Simulation summary

formula	symmetry	system	theory	remark	result	observed
WMoS4	-	2D form	HSEsol	-	ionization energy 6.32 eV	-
In	Im-3m, cubic	-	DFT (LDA)	-	volume 24.8 Å3/atom	In (I4/mmm): volume = 26.14 Å³/atom (diffraction)
wurtzite CdO	P6_3mc, hexagonal	(11-20) in-plane biaxial strain of +2%	DFT-PBEsol	-	lattice strain Δd/d0 of the (11-20) planes -2.803 %	-
Ni2PtPd	C2/m, monoclinic	(001) in-plane biaxial strain of -1%	WC	-	net spin moment 0.51 Bohr magnetons per atom	-
Li6AsO5Cl	F-43m, cubic	(001) in-plane biaxial strain of +0.75%	DFT-PBE	-	calculated band-gap energy 3.81 eV	-
Cu3Sn	P63/mmc	+1.5% uniaxial strain along [1-100]	DFT-PBEsol	doubtful	average DOS within approximately ±0.2 eV of the Fermi level 0.284 states/eV per atom	-
GeSiO4	I-4, tetragonal	keeping the SnSiO4 lattice	PET-MAD-S 1.6 (machine-learned potential)	without LO-TO splitting	top zone-centre optical mode 1046 1/cm	-
Ta2NiS5	Cmcm, orthorhombic	(010) in-plane biaxial strain of +1%	PBE+D3(BJ)	without LO-TO splitting	top zone-centre optical mode 394 1/cm	Ta2NiS5 (Cmcm): highest zone-centre phonon = 393 cm⁻¹ (the highest Raman-active mode, by Raman scattering, on a single crystal)